Compound  Symmetry  Case  measured  Functional  Calculated band gap [eV]
Ge2HfN4  Cc  ε_biax = +0.5% in the (100) plane  -  B3LYP  3.0
CdZnSeS  I212121  -  Cd0.5Zn0.5S0.5Se0.5 (wurtzite, P63mc): band gap = 2.43 eV (film, 300 K, optical transmission)  PBEsol  1.2
MnS  P63/mmc  at 2 GPa  -  rSCAN  0.0
K2TeOF4  Cmcm  under 3 GPa  -  r2SCAN  5.3
WGe  P213  fixed RuGe cell  -  PBE  0.0
stannite Cu2ZnSnSe4  -  ε_biax = +4.5% in the (001) plane  unstrained Cu2ZnSnSe4 (I-4): band gap = 1.0 eV  PBE  0.0
Mg2ZnO3  C2/m  ε_biax = -1.5% in the (001) plane  -  PBEsol  2.8
3C-SiC  -  -  band gap = 2.2 eV (3C, bulk)  HSE06@PBE  2.3
Ni2InSn  Fm-3m  +2% biaxial strain in the (001) plane, other dimensions held  -  vdW-DF-cx  0.0
Sc4GaAl2N7  R3m  -  -  PBE  0.7
ordered Mg0.5Zn0.5O  C2/m  uniaxial strain ∥ [010]: +1%  Mg0.5Zn0.5O (alloy): band gap = 4.5 eV (film, metastable solid solution)  r2SCAN  2.7
Sr2MgGe2O7  P-421m  -  -  PBE  3.7
spinel MgIn2O4  -  under 5 GPa  -  PBEsol  2.1
ordered Ti0.5Hf0.5O2  Cmmm  ε_biax = +1.6% in the (001) plane  Ti0.5Hf0.5O2 (orthorhombic, Pbcn): optical gap = 3.42 eV (film, as deposited, indirect allowed transition, XPS Hf:Ti 0.48:0.52, optical absorption)  LDA  2.1
ZnCdO2  P4/mmm  -  -  PW91  0.0
Ag3NbS4  P-43m  -  -  HSE03  2.4